DFT results

Within DFT (r2SCAN), Al₅N₂P₂Sb (No. 119) is found to have a cell volume per atom of 16.9 A^3/atom. InCs₂H₄F (No. 123) was studied in SevenNet-0 (machine-learned potential), where its cell volume per atom equals 23.7 A^3/atom. Sn₂Ru (No. 140) (uniaxial [100] strain of -0.8%) was studied in DFT-PBEsol, where its cell volume per atom equals 19.2 A^3/atom. Measurements on unstrained Sn2Ru (I4/mcm) find a volume of 19.37 Å³/atom (diffraction). Sc2In2Al3N7 (Cm) (-1.6% uniaxial strain along [010]) was studied in CHGNet 0.3.0+D3(BJ) (machine-learned potential), where its cell volume per atom equals 10.5 A^3/atom. Within DFT-PBEsol, PdZrSc₂ (No. 123) (-1% isotropic strain within the (001) plane) is found to have a cell volume per atom of 19.8 A^3/atom. Within AM05, CuMgSTe (No. 123) (at 3 GPa) is found to have a cell volume per atom of 19.0 A^3/atom. K2TaCl6 (Fm-3m) (-0.5% biaxial strain in the (110) plane) was studied in DFT (r2SCAN), where its cell volume per atom equals 26.5 A^3/atom. In the lab, unstrained K2TaCl6 (Fm-3m) shows a volume of 27.72 Å³/atom (293 K, diffraction). Within DFT-PBEsol, ZnAg₂Hf₂F₁₄ (No. 12) is found to have a cell volume per atom of 14.2 A^3/atom.